compound & symmetry & functional & result & expt. \\
\hline
sanmartinite (zinc tungstate) & - & r²SCAN & volume per atom 11.0 Å³/atom & volume = 11.07 Å³/atom (293 K, diffraction) \\
In3 Zr5 & #65 & HSE & ΔE$_{f}$ -0.29 eV atom⁻¹ & - \\